Calculated properties

Task: estimate the DFT-LDA result for SiBr4 [I-42m] (at 1 GPa) (remark: without LO-TO splitting).
Answer: highest zone-center phonon 472 cm-1

Task: estimate the SevenNet-0 (machine-learned potential) result for La4Ga2SiGe5 [C2] (remark: doubtful: it relaxed to a cell whose proportions differ from the given one's by over 8%).
Answer: formation energy -0.7 eV/atom

Q: What does r²SCAN+rVV10 give for tetragonal intermetallic RuPtCoNi5 [P4/mmm]?
A: The volume is 12 Å³/atom.

Task: estimate the r2SCAN meta-GGA result for orthorhombic intermetallic NbInPb [Cmcm].
Answer: formation energy 0.2 eV/atom

Q: What does PBE0 give for hexagonal Cd2SrBr6 (cadmium strontium bromide) [P-62m]?
A: The computed band gap is 2.8 eV.

Q: What does r2SCAN meta-GGA give for hexagonal intermetallic Cu3Sn [P63/mmc] (under +2.25% shear between [1-100] and [11-20]) (remark: without LO-TO splitting)?
A: The highest zone-center phonon is 224 cm-1.

Task: estimate the MACE-MPA-0 (machine-learned potential) result for monoclinic Sb2Ti4O11 [C2/m] (remark: without LO-TO splitting).
Answer: highest zone-center phonon 879 cm-1

Q: What does DFT (PBEsol) give for monoclinic Fr2Li3Br5 (francium lithium bromide) [C2/m]?
A: The static dielectric constant is 9.

Task: estimate the r2SCAN meta-GGA result for monoclinic intermetallic MoIr5 [P2/m].
Answer: volume 14 Å³/atom

Q: What does r²SCAN+D3(BJ) give for trigonal W3MoS2Se6 [P3m1] (+0.75% (0001) biaxial strain)?
A: The energy relative to the unstrained cell is 1.746 meV/atom and the mean in-plane stress, positive in tension is 1.860 GPa.

Task: estimate the r2SCAN meta-GGA result for MnCo2Al [Fm-3m] (+2.4% biaxial strain in the (111) plane, other dimensions held).
Answer: magnetic moment 1.1 μB/atom
Experiment gives unstrained MnCo2Al (Fm-3m) a saturation moment per atom of 1.002 μB (polycrystal, 4.2 K, magnetisation at 70 kOe).

Q: What does HSE12 give for tetragonal digallium pentatelluride (Ga2Te5) [I4/m] (+1.5% strain applied along the [100] axis)?
A: The computed smallest direct gap is 1.961 eV, the energy relative to the unstrained cell is 0.836 meV/atom and the uniaxial stress, positive in tension is 0.528 GPa.
Measurements on Ga2Te5 (I4/m) find a smallest direct gap of 1.36 eV (film, optical absorption corrected for scattering).

Task: estimate the DFT-LDA result for orthorhombic intermetallic ZnPt2In [Pmm2].
Answer: density of states within about 0.2 eV of the Fermi level 0.261 states/eV per atom and mean Fermi velocity 10.73 10⁵ m/s

Task: estimate the HSE06 hybrid DFT result for cubic Y3ScP4 (yttrium scandium phosphide) [Pm-3m] (remark: doubtful: it includes the strain energy of another functional's geometry).
Answer: energy of mixing from ScP and YP in the Fm-3m structure 37.02 meV/atom

Task: estimate the rSCAN result for tetragonal intermetallic HfIrRh2 [P4/mmm].
Answer: volume 15 Å³/atom

Q: What does r2SCAN meta-GGA give for orthorhombic intermetallic Fe4PtNi [Cmmm]?
A: The bulk modulus is 186 GPa.